Computed values

- Fe2WCSn [P4/mmm]: DFT (r2SCAN) magnetic moment per atom 0.79 Bohr magnetons per atom
- F6MnZn [P312]: WC magnetic moment per atom 0.38 Bohr magnetons per atom [experiment: F6MnZn (phase not stated): saturation moment per atom 0.359 μB (4.2 K)]
- HfZrMo4O16 [C2]: DFT-PBEsol calculated band gap Eg 2.93 eV
- Cl3CsMn [Pm-3m]: PBEsol+SOC maximum local spin moment 4.309 μB, largest absolute orbital contribution to an atom's magnetic moment 0.005 μB
- PbTe5Zn4 [R-3m]: PET-OMat-S (machine-learned potential) cell volume per atom 26.2 Å³/atom
- SrTiO3 [R3m]: SevenNet-l3i5+D3(BJ) (machine-learned potential) cell volume per atom 12.0 Å³/atom [experiment: SrTiO3 (Pm-3m): volume 11.91 Å³/atom (diffraction)]
- AgAlNiTa [F-43m]: DFT (r2SCAN) density 10.51 g cm⁻³, mean NN distance 2.678 Å, cell length a 6.185 Å, mean Ta-site bond distance (CN = 8) 2.678 Å
- CoGePtSi [P4mm], on the lattice of PtTiGeSi: r2SCAN+SOC (remark: doubtful) DOS near EF (about ±0.2 eV) 0.506 states/eV per atom